Lattice thermal conductivity at 300 K: theory against experiment

defect chalcopyrite CdIn2Te4. Experiment gives 1.2 W/(m K) (thermal conductivity, 300 K). Calculations give 2.7 W/(m K) with r2SCAN+rVV10, 2.778 W/(m K) with r²SCAN, 1.974 W/(m K) with GGA-PBEsol, 2.266 W/(m K) with PET-OMat-S (machine-learned potential) and 2.66 W/(m K) with Boltzmann equation in r2SCAN+rVV10.

SnSe2 (P-3m1). In the lab it is 6.9 W/(m K) (thermal conductivity, single crystal, in the basal plane, 300 K, laser flash) and 0.9 W/(m K) (thermal conductivity, single crystal, along c, 300 K, laser flash). Calculations give 5.09 W/(m K) with Boltzmann equation in PET-MAD, on a structure that the potential relaxed and DFT didn't, by the Boltzmann equation in a learned potential.

FeSi (P213). In the lab it is 10.1 W/(m K) (thermal conductivity, 293 K). Calculations give 17.36 W/(m K) with Boltzmann equation in PET-OMat, on a structure that the potential relaxed and DFT didn't, by the Boltzmann equation in a learned potential.

cubic CdTe. In the lab it is 0.06 W/(cm K), or 6 W/(m K) (thermal conductivity, zincblende) and 6.3 W/(m K) (thermal conductivity, cubic, 300 K). Calculations give 6.476 W/(m K) with GGA-PBEsol, 6.908 W/(m K) with PET-OMAD-S (machine-learned potential), 6.493 W/(m K) with r²SCAN, 5.93 W/(m K) with Boltzmann equation in PBEsol and 5.52 W/(m K) with Boltzmann equation in r2SCAN+rVV10.

pyrite-type PtP2. In the lab it is 0.26 W/(cm K), or 26 W/(m K) (thermal conductivity, polycrystal, 300 K, hot-pressed sample). Calculations give 63.86 W/(m K) with r²SCAN, 64.28 W/(m K) with GGA-PBEsol and 47.29 W/(m K) with PET-MAD-S 1.6 (machine-learned potential).

LuAuSn (F-43m). Experiment gives 9 W/(m K) (thermal conductivity, polycrystal, 300 K, less the electrons' part, flash diffusivity with Dulong-Petit heat capacity). Calculations give 7.18 W/(m K) with Boltzmann equation in PET-MAD, on a structure that the potential relaxed and DFT didn't, by the Boltzmann equation in a learned potential.

BaIn2Sb4 (Pnma). Experiment gives 1.7 W/(m K) (thermal conductivity, 298 K, total, ingot sample, p-type). Calculations give 1.03 W/(m K) with Boltzmann equation in r2SCAN+rVV10, 0.82 W/(m K) with Boltzmann equation in r2SCAN and 0.9 W/(m K) with Boltzmann equation in PBEsol.

orthorhombic Nd2S3. In the lab it is 2.26 W/(m K) (thermal conductivity, α, 300 K). Calculations give 2.7 W/(m K) with r²SCAN and 2.61 W/(m K) with Boltzmann equation in the hybrid HSE06, by the Boltzmann equation in HSE06.